| formula | symmetry | system | method | remark | result | measured |
|---|---|---|---|---|---|---|
| CaAuB | P6̄m2 | - | PET-OMat-S (machine-learned potential) | - | shear modulus (Hill average) 28.18 GPa; Young's modulus (Hill average) 75.90 GPa; elastic constant C11 131.8 GPa; elastic constant C12 91.76 GPa; elastic constant C13 56.96 GPa; elastic constant C33 94.67 GPa | - |
| LaLuV₂O₈ | I4̄m2 | (001)-plane biaxial strain: +0.5% | PET-MAD-S 1.6 (machine-learned potential) | - | volume 14.0 Å³ per atom | - |
| Zn₇Se₅Te₂ | R3m | - | r2SCAN | - | volume 24.4 Å³ per atom | - |
| SBr | Aea2 | under 2 GPa | HSE06+D3 | - | volume 26.7 Å³ per atom | SBr (Aea2) at ambient pressure: volume 30.02 Å³/atom (diffraction) |
| In3GaSe3S | Cm | +1.5% uniaxial strain along [001], other dimensions held | r²SCAN+D3(BJ) | - | energy relative to the unstrained cell 1.505 meV/atom; uniaxial stress, positive in tension 1.157 GPa | - |
| BeZn₃Se₄ | R3m | - | HSE06 | - | calculated smallest direct gap 2.758 eV | - |
| TiNb₂Sn | Ama2 | - | HSE06 | - | calculated band gap 0.00 eV | - |
| 3R-NbSe2 | R3m | +1% biaxial strain in the (0001) plane, other dimensions held | r²SCAN+D3(BJ) | without LO-TO splitting | highest zone-center phonon frequency 279 cm⁻¹ | - |
| Ti4V2C3 | P31m | - | PBEsol | - | density of states within about 0.2 eV of the Fermi level 1.066 states/eV per atom | - |
| PbHg₂MgTe₄ | I4̄ | - | r2SCAN | - | lowest optical phonon at the zone centre (negative if imaginary) 18.68 cm⁻¹ | - |
| Ta₂W₅ | R3̄m | - | HSE06 | - | density of states within about 0.2 eV of the Fermi level 0.308 states/eV per atom | - |
| titanium trisulfide | Cmcm | (010)-plane biaxial strain: +0.75% | rVV10 | - | volume 19.5 Å³ per atom | unstrained TiS3 (P21/m): volume 18.12 Å³/atom (293 K, diffraction) |
| AgAuZnSiTe4 | I-4 | - | PET-OMat-S (machine-learned potential) | - | volume 30.6 Å³ per atom | - |
| TiAgZnAl | F4̄3m | - | PBEsol | - | lowest optical phonon at the zone centre (negative if imaginary) 125.3 cm⁻¹; electron-phonon coupling constant λ 0.471; electrons' mean free path at 300 K 3.607 nm | - |
| Lu2BiAsO8 | C2 | +1.2% biaxial strain in the (001) plane | HSE06 | doubtful: the cells may differ in a second way, such as a distortion that only some of them made, so their differences needn't come from the stated change | calculated band gap 3.07 eV | - |
| Na₂MgZrS₄ | P2/m | - | WC | doubtful: it includes the strain energy of another functional's geometry | formation energy -1.49 eV per atom | - |